At the r2SCAN level, tetragonal InLaSb2 (P4/nmm, tetragonal) shows an atomic volume of 30 A^3/atom.
At the r²SCAN, on the structure from r²SCAN, of the electrons alone level, monoclinic Ca2P2Se6 (P21/c, monoclinic) shows a refractive index n (r2SCAN) of 2.476 and a r2SCAN birefringence of 0.060.
According to r2SCAN, triclinic Fe2Na3N4 (P-1, triclinic) has a density of 3.24 g cm⁻³, a ΔE vs. competing phases of 25 meV/atom and an atomization energy per atom of 3.69 eV/atom.
At the r2SCAN level, cubic NbRbF3 (Pm-3m, cubic) shows a density of 4.62 g cm⁻³, a ΔE vs. competing phases of 334 meV/atom and an atomization energy per atom of 4.57 eV/atom.
At the r2SCAN level, orthorhombic CuAgCs2O2 (Imm2, orthorhombic) shows a theoretical direct band gap of 1.39 eV.
At the r²SCAN+rVV10 level, tetragonal RhLaSi (P4/nmm, tetragonal) shows a density of 7.12 g cm⁻³ and a DOS(EF) of 0.582 per eV per atom.
Measurements on Tl2Te3 (monoclinic, Cc) find a density of 7.988 g/cm³ (X-ray density, X-ray diffraction). At the r²SCAN+rVV10 level, orthorhombic Tl2Te3 (Immm, orthorhombic) shows a density of 7.73 g cm⁻³, a ΔE vs. competing phases of 13 meV/atom and an atomization energy per atom of 2.65 eV/atom.
At the r2SCAN level, rhombohedral BiNa2AsO6 (R-3, rhombohedral) shows a net spin moment of 0.0 Bohr magnetons per atom.
At the HSE06 level, trigonal TiTl2F6 (P-3m1, trigonal) shows a theoretical VBM–CBM gap of 5.7 eV.
At the r2SCAN level, orthorhombic Cu9O8 (Pmmm, orthorhombic) shows a ΔHf of -0.7 eV/atom.
According to r²SCAN+rVV10, LiAlC (F-43m) has a bulk modulus K of 138 GPa.
According to r2SCAN, tetragonal CoLuSi (P4/nmm, tetragonal) has an atomic volume of 16 A^3/atom.
At the r²SCAN+U level, monoclinic CoLaBaO4 (C2/m, monoclinic) shows a density of 6.80 g cm⁻³.
At the HSE06 with spin-orbit coupling level, hexagonal MgPo (P63mc, hexagonal) shows a difference between the direct and fundamental band gaps (HSE06+SOC) of 0.00 eV and a HSE06 energy gap without minus with spin-orbit interaction of 0.80 eV.
At the r2SCAN level, monoclinic Pb2Li2O5 (P21/m, monoclinic) shows an atomic volume of 13 A^3/atom.
At the r²SCAN+U level, triclinic Ni3Ca2F15 (P1, triclinic) shows an atomic volume of 12 A^3/atom.
According to r2SCAN, hexagonal NiZrGe (P63mc, hexagonal) has a ΔHf of -0.8 eV/atom.
At the r²SCAN+U level, Al2V3Mo7O18 (P3) shows a density of 5.91 g cm⁻³ and a ΔE vs. competing phases of 27 meV/atom.
In the lab, Pt5CeSb (R-3) shows a volume of 18.37 Å³/atom (293 K, diffraction). According to PBE, rhombohedral Pt5CeSb (R-3, rhombohedral) has an atomic volume of 19 A^3/atom.
At the r2SCAN level, Cu3Ni4O7 (R3) shows a ΔHf of -0.9 eV/atom.
According to r2SCAN, monoclinic PtNiCo4 (P21/m, monoclinic) has a density of 11.73 g cm⁻³, a ΔE vs. competing phases of 16 meV/atom, an atomization energy per atom of 4.94 eV/atom and a DOS(EF) of 0.58 per eV per atom.
At the PBE level, orthorhombic Al4Pt4Sc3 (Immm, orthorhombic) shows a net spin moment of 0.0 Bohr magnetons per atom.
According to r2SCAN, tetragonal HgCa4SrBa2 (P4/mmm, tetragonal) has a net spin moment of 0.0 Bohr magnetons per atom.
According to r2SCAN, orthorhombic ZnReSc (Cmcm, orthorhombic) has a ΔHf of -0.3 eV/atom.